Calculated properties

YScIn2N4 (11-20) [No. 166], 8.3 Å thin film by MACE-MPA-0 (machine-learned potential) -> surface energy σ 1.56 J/m²
TiSiO4 (titanium orthosilicate) [No. 65], (100) surface, 9.4 Å thin film by PBEsol -> surface energy σ 0.93 J/m²
Ni (nickel) by LDA -> magnetic moment per atom 0.60 μB per atom [expt.: saturation moment per atom 0.6 μB (bulk value)]
anatase iridium dioxide (001) [No. 141], 12.1 Å thin film by WC (remark: doubtful: it includes the strain energy of another functional's geometry) -> surface energy σ 1.44 J/m²
Pd2Si (palladium silicide) [No. 62], Cd substitutional on Pd (Cd_Pd) (4-fold site), substitution level 1/16 by r2SCAN -> energy of substitution 2.56 eV
HfTa2C3 [No. 164] by PBEsol (remark: without LO-TO splitting) -> highest-frequency Γ mode without LO–TO splitting 665 cm^-1
BaSn5 [No. 191] by PBEsol -> cell volume per atom 29.0 Å3/atom
α-iron by EAM (force field) -> cell volume per atom 11.8 Å3/atom [expt.: volume 11.70 Å³/atom (8 K, diffraction)]
A-type Y2O3 [P-3m1], (11-20) surface, 5.5 Å film by r2SCAN+D3(BJ)-ATM -> CBM depth below vacuum 1.33 eV [expt.: Y2O3 (Ia-3): electron affinity 1.84 eV]
CrTaO4 (chromium tantalate) [No. 65] by PBEsol -> cell volume per atom 10.7 Å3/atom
Nb (niobium metal), substitutional Zr atom (Zr_Nb), substitution level 1/32 by PBE -> density of states within about 0.4 eV of the Fermi energy 1.421 states/eV per atom
C54 TiSi2 [Fddd], (001) surface, 10.7 Å film by PBE -> average nearest-neighbor distance 2.527 Å, separation of the film's two opposite outermost atomic planes 8.585 Å, shortest interatomic contact 2.499 Å
GeSi5 [No. 156], neutral Si vacancy (V_Si) (site 4 of 10), cell size N_atoms = 48 by PBE -> average outward relaxation of the first-neighbor shell around the defect 0.416 Å, greatest distance moved by any host atom 0.675 Å
W2Cr5 (110) [No. 12], 12.0 Å thin film by PBEsol (remark: doubtful) -> density of states within about 0.2 eV of the Fermi energy 0.925 states/eV per atom
marcasite-type osmium diphosphide (010), 8.8 Å thin film by PET-OMAD-S (machine-learned potential) -> surface energy σ 2.03 J/m²
Hf2GeSiO8 [I-4] by PBEsol -> calculated E_g 4.36 eV
ScCu2N2I [No. 187] by LAK -> density of states within about 0.4 eV of the Fermi energy 0.741 states/eV per atom
RhCo (11-20) [No. 187], 6.5 Å thin film by PBEsol -> surface energy σ 2.75 J/m²
4H-SiC [P63mc], (10-10) surface, 8.0 Å film, hydrogen-capped by PBEsol -> E_vac − E_VBM 4.89 eV
Pb3Bi5SbTe12, sheet by r2SCAN (remark: doubtful: the cell and its end members may not have kept one structure) -> ΔE_mix vs. isostructural 2D PbBi2Te4 and 2D PbSb2Te4 -0.480 meV/atom
MgSiO3 (magnesium metasilicate) [No. 161], (11-20) surface, 9.8 Å thin film by PBE -> CBM depth below vacuum 3.12 eV
BiSbS2I2 [No. 31], 2D sheet, 1 ML by PBE+D3(BJ) -> orientationally averaged effective hole mass (harmonic average) 0.948 m_e
HfZrN (100) [No. 31], 6.6 Å thin film by LDA (remark: doubtful: it includes the strain energy of another functional's geometry) -> surface energy σ 2.74 J/m²
Sn2AsBr [No. 31], 2D sheet, 2-layer by vdW-DF-cx -> CBM depth below vacuum 4.79 eV
WHfS2Te2 [No. 187], Bi substitutional on Te (Bi_Te), substitution level 1/8 by r2SCAN+rVV10 (remark: doubtful: it includes the strain energy of another functional's geometry) -> energy of substitution 0.28 eV
TaNbW2S8 [No. 25] by PBE+D3(BJ) -> cell volume per atom 18.0 Å3/atom
SnPb5S4Se2 [No. 65] by MACE-MPA-0 (machine-learned potential) -> cell volume per atom 27.9 Å3/atom
SnPt2S2Se4 [No. 5], 2D sheet, 1 ML by LDA (remark: doubtful: it includes the strain energy of another functional's geometry) -> formation energy -0.40 eV/atom
Hf4CN3 [No. 221] by WC -> cell volume per atom 11.7 Å3/atom
1T-titanium diselenide [No. 164], 2D sheet, 1 ML by r2SCAN+D3(BJ) -> average nearest-neighbor distance 2.550 Å, thickness t measured between outermost atomic centres 3.051 Å, cell length a 3.540 Å
Cu2Sb (dicopper antimonide) [No. 129], Fe substitutional on Cu (Fe_Cu) (12-fold site), substitution level 1/16 by PBEsol (remark: doubtful) -> M_tot per cell 1.907 μ_B
Ge (germanium), substitutional Sn atom (Sn_Ge), substitution level 1/32 by r2SCAN -> energy of substitution 0.26 eV